Simulation summary

- orthorhombic NiTeSe in #31: MACE-MPA-0 (machine-learned potential) incompressibility 74 GPa
- Rb2Li2CaZnSe4 in C222, +1.12% shear strain between [010] and [001]: r²SCAN (remark: without LO-TO splitting) ω_max(Γ) 400 1/cm
- trigonal Al2InNAs2 in #156, under biaxial strain of -1.5% in the (0001) plane, other dimensions fixed: rMS-RPBEl E_strain 6.091 meV atom⁻¹, average in-plane normal stress (+ tensile, − compressive) -3.061 GPa
- tetragonal Al5CoY in #123: MACE-MPA-0 (machine-learned potential) formation energy from the elements -0.47 eV/atom
- tetragonal SnAu2Sc in #123: HSE V/N 19.6 Å³ per atom
- monoclinic Al4NP2As in #8, same cell size and shape as Ga4NP2As: GGA-PBEsol wavenumber of the lowest-lying optical phonon at the Brillouin zone centre (negative if imaginary) 89.45 1/cm
- tetragonal Sn4CuCo in #123: PET-OMat-S (machine-learned potential) (remark: without LO-TO splitting) ω_max(Γ) 166 1/cm
- monoclinic In3AsS3 in #8, +4.5% [001] uniaxial strain, lateral dimensions fixed: r²SCAN wavenumber of the lowest-lying optical phonon at the Brillouin zone centre (negative if imaginary) 36.91 1/cm
- trigonal Mn3Mg3Se4Te2 in #156, (0001) plane strained biaxially by +3%: B1WC (remark: not the ground state) calculated band-gap energy 1.41 eV
- A7 Sb, (11-20) plane strained biaxially by +1%: SevenNet-l3i5 (machine-learned potential) V/N 32.5 Å³ per atom; vs expt.: unstrained Sb (R-3m): volume 29.99 Å³/atom (78 K, diffraction)
- B20 RuSi, -3% strain applied along the [001] axis: HSE calculated Eg^dir 0.799 eV, E_strain 9.486 meV atom⁻¹, σ (uniaxial, tension positive) -8.155 GPa; vs expt.: unstrained RuSi (P213): band gap 0.31 eV (activated resistivity)
- In8SnPb in C2/m: r²SCAN D(E) averaged from about 0.4 eV below to about 0.4 eV above EF 0.442 states/eV per atom, frequency of the highest optical mode at Γ in the computed cell 107.2 1/cm, formation energy referenced to the C2/m phases of In4Sn and In4Pb 0.119 meV atom⁻¹